DFT results

r2SCANh run on TlY17Ir6O36 in P1, no spin finished: volume = 13.7 Å³ per atom
r2SCAN+rVV10 run on orthorhombic barium aluminum selenide BaAl2Se4 in Cccm, orthorhombic finished: volume = 28.6 Å³ per atom
DFT (r2SCAN) run on orthorhombic LaCo10Ga3 intermetallic in Fmm2, orthorhombic finished: volume = 13.3 Å³ per atom
r2SCAN+rVV10 run on monoclinic indium telluride InTe5 in Cm, monoclinic finished: volume = 31.3 Å³ per atom
DFT (r2SCAN) run on tetragonal tantalum vanadium nitride TaVN in P4/nmm, tetragonal finished: volume = 11.5 Å³ per atom
DFT (r2SCAN) run on trigonal lithium barium selenide Li2BaSe2 in P-3m1, trigonal finished: volume = 25.9 Å³ per atom
DFT (r2SCAN) run on tetragonal CeNbO4 finished: volume = 13.8 Å³ per atom; vs experiment: CeNbO4 (C2/c): volume = 13.52 Å³/atom (diffraction)
r2SCAN+U run on tetragonal strontium niobium vanadium oxide Sr16NbV7O32 in P4/mmm, tetragonal finished: volume = 13.5 Å³ per atom
DFT (r2SCAN) run on double perovskite Ba2ZnMoO6 finished: volume = 13.3 Å³ per atom
DFT (r2SCAN) run on orthorhombic sodium barium silicide Na2BaSi4 in Ima2, orthorhombic finished: volume = 26.2 Å³ per atom; vs experiment: volume = 26.21 Å³/atom (296 K, diffraction)
DFT-PBEsol run on trigonal La6Ir2Cu intermetallic in P-31m, trigonal finished: volume = 32.6 Å³ per atom
DFT (r2SCAN) run on triclinic Li3Al4O7(OH) in P1, triclinic, no spin finished: volume = 10.5 Å³ per atom
r2SCAN+rVV10 run on Ba3Sn2P4 in P21/c finished: volume = 30.8 Å³ per atom; vs experiment: volume = 30.63 Å³/atom (diffraction)
r2SCAN+rVV10 run on rhombohedral Ca4N2HI in R-3m, rhombohedral finished: volume = 19.1 Å³ per atom
DFT (r2SCAN) run on hexagonal GdCu5 intermetallic in P6/mmm, hexagonal finished: volume = 14.7 Å³ per atom; vs experiment: volume = 14.96 Å³/atom (diffraction)
BEEF-vdW run on cubic Ti6Ni7Ga16 intermetallic in Fm-3m, cubic finished: volume = 14.7 Å³ per atom
DFT (r2SCAN) run on tetragonal rubidium aluminum oxide RbAlO2 in I-42d, tetragonal finished: volume = 15.5 Å³ per atom; vs experiment: RbAlO2 (Fd-3m): volume = 15.47 Å³/atom (diffraction)
r2SCAN+rVV10 run on orthorhombic CsCaI3 in Pnma, no spin finished: volume = 43.0 Å³ per atom
hybrid DFT (HSE06) run on Ca2Mn3O8 in C2/m finished: volume = 11.4 Å³ per atom; vs experiment: volume = 11.53 Å³/atom (diffraction)
r2SCANh run on monoclinic Hf7Zr(CN2)16 in C2, monoclinic finished: volume = 16.1 Å³ per atom
DFT (r2SCAN) run on orthorhombic aluminum tantalum oxide AlTa2O6 in Cmmm, orthorhombic, no spin finished: volume = 10.7 Å³ per atom
hybrid DFT (HSE06) run on tetragonal NiTiTeO6 in P4_2nm, tetragonal finished: volume = 10.7 Å³ per atom
DFT (r2SCAN) run on Sr2F5 in Ibam finished: volume = 14.0 Å³ per atom
DFT (r2SCAN) run on Mg4Zn12TeS15 in R3m finished: volume = 20.8 Å³ per atom